[B1WC] Na2AgPO4 [I-42m]: computed E_gap = 3.2 eV
[GGA-PBEsol] Ta₃Mo₂Co [P4/mmm] (remark: without LO-TO splitting): maximum zone-center phonon frequency (no LO-TO splitting) = 241 1/cm
[PET-OMat-S (machine-learned potential)] La₂SnSi₃Sb₂ [Fmmm]: Debye characteristic temperature from elastic data = 238.3 K
[DD-PBE0] NaBeP [P4/nmm]: computed E_gap = 2.4 eV
[GGA-PBEsol] YInOSe₂ [P4/nmm]: V/N = 21 Å3/atom
[r2SCAN+SOC] LaPtGaN [P4/nmm]: formation energy per atom = -1.1 eV per atom
[r2SCAN0] Pb₂Sn₂Se₂TeS [Cm]: computed E_gap = 1.5 eV
[MACE-MPA-0 (machine-learned potential)] strontium orthosilicate [Fddd] (remark: without LO-TO splitting): maximum zone-center phonon frequency (no LO-TO splitting) = 868 1/cm
[SevenNet-l3i5 (machine-learned potential)] AsPO₄ [Cmcm]: lowest optical-branch frequency at the BZ center (negative for an imaginary mode) = 22.29 1/cm
[HISS] MoP [P63/mmc]: computed E_gap = 0.0 eV [expt.: MoP (P-6m2): band gap = 0 eV (a metal, no gap)]
[GGA-PBEsol] zinc-blende ZnS [F-43m]: relative permittivity εr (electronic contribution, averaged over directions) = 6.095, isotropically averaged refractive index n(λ → ∞) = 2.469, birefringence (ne − no) = 0.000 [expt.: electronic permittivity = 5.13 (cubic), refractive index = 2.35 (cubic, at 633 nm, bulk, mean index); ZnS (wurtzite, P63mc): size of the birefringence = 0.02]
[LDA] BaCaAu₂Sb₂ [P-3m1] (remark: without LO-TO splitting): maximum zone-center phonon frequency (no LO-TO splitting) = 206 1/cm
[GGA-PBEsol] NaScBi₂O₆ [R3], under biaxial strain of +3% in the (0001) plane (remark: doubtful): static relative permittivity = 26
[r2SCAN+D4] ordered GaP₀.₈Sb₀.₂ [I-4]: formation energy per atom = -0.4 eV per atom
[HISS] Cu10SnGe [C2/m], at 3 GPa: V/N = 13 Å3/atom
[r²SCAN] ZrTiPbO₂ [Cmcm]: density = 7.909 g cm⁻³, average nearest-neighbour interatomic distance = 2.317 angstrom, lattice parameter a = 5.068 angstrom, unit cell dimension b = 12.27 angstrom, unit cell dimension c = 5.109 angstrom, Zr–neighbour distance averaged over the 4 closest atoms = 2.107 angstrom
[r²SCAN] Pd4S [P-421c], +2.4% uniaxial strain along [100]: V/N = 15 Å3/atom
[GGA-PBEsol] Sc₂RuPt [P4/mmm]: bulk modulus B0 = 159 GPa
[SCAN] TaSc₂Ru₃ [P4/mmm], at the lattice parameters of TaTi₂Ru₃: mean density of states in a window of roughly ±0.2 eV centred on EF = 0.262 states/eV per atom
[r2SCAN+rVV10] CoSiSO₂ [Pmc2₁], P = 4 GPa: magnetic moment = 0.2 μB/atom
[GGA-PBEsol] PtCu2Al [Pmm2]: bulk modulus B0 = 179 GPa
[r2SCAN+rVV10] Sc₄AsSb₂Bi [P2/m]: mean density of states in a window of roughly ±0.4 eV centred on EF = 0.171 states/eV per atom
[MACE-MPA-0 (machine-learned potential)] Cs₂LiAgThO₄ [Cm]: Voigt–Reuss–Hill shear modulus = 14.82 GPa, Hill Young's modulus EH = 39.17 GPa, Poisson's ratio νH in the Hill approximation = 0.322, longitudinal wave speed cL in a polycrystal = 3.029 km/s, polycrystalline transverse sound velocity = 1.552 km/s, Debye characteristic temperature from elastic data = 189.8 K
[GGA-PBEsol] Al₄BP₅ [I-4m2]: C13 = 70.64 GPa, C33 = 167.1 GPa, C44 = 63.22 GPa, Poisson's ratio νH in the Hill approximation = 0.271, Vickers hardness predicted by an empirical model = 7.823 GPa, longitudinal wave speed cL in a polycrystal = 8.205 km/s
[GGA-PBEsol] Hf₃ZrZn₂In₂ [I4mm]: V/N = 19 Å3/atom
[r2SCAN+D3(BJ)] SiSbSe3 [R-3] (remark: doubtful): relative permittivity εr (electronic contribution, averaged over directions) = 11.08, isotropically averaged refractive index n(λ → ∞) = 3.329
[PET-MAD-S 1.6+D3(BJ) (machine-learned potential)] Na₂AgCuTe₂ [P-6m2]: Voigt–Reuss–Hill shear modulus = 17.26 GPa, Hill Young's modulus EH = 44.50 GPa, C11 = 95.87 GPa, C12 = 50.78 GPa, C13 = 11.94 GPa, C33 = 34.93 GPa
[GGA-PBEsol] FeIn₂ [Fmmm] (remark: not the ground state): density = 8.511 g cm⁻³, average nearest-neighbour interatomic distance = 2.703 angstrom, lattice parameter a = 5.342 angstrom, unit cell dimension b = 9.123 angstrom, unit cell dimension c = 9.142 angstrom, ⟨dNN⟩ (In site, 15-fold coordination) = 3.180 angstrom
[r2SCAN+rVV10] Ba3NiO4 [I4/mmm] (remark: doubtful): harmonic average of the effective mass of holes over crystal directions = 2.873 m0
[HISS] Ca₄ZnO₅ [I4]: lowest optical-branch frequency at the BZ center (negative for an imaginary mode) = 103.0 1/cm
[r²SCAN] cobalt digermanide [Pnnm]: V/N = 15 Å3/atom
[r²SCAN] CsCl-type CoFe, under biaxial strain of +1.2% in the (110) plane: mean density of states in a window of roughly ±0.2 eV centred on EF = 0.323 states/eV per atom, avg. Fermi velocity vF = 6.864 10⁵ m/s, DOS spin polarization near EF = -19.60 %, maximum site-projected spin moment = 3.117 μ_B, E(ε) − E(0) = 4.066 meV per atom, half-trace of the in-plane stress tensor (compression negative) = 4.761 GPa [expt.: unstrained CoFe (Pm-3m): ordered moment = 2.9 μB (for Fe)]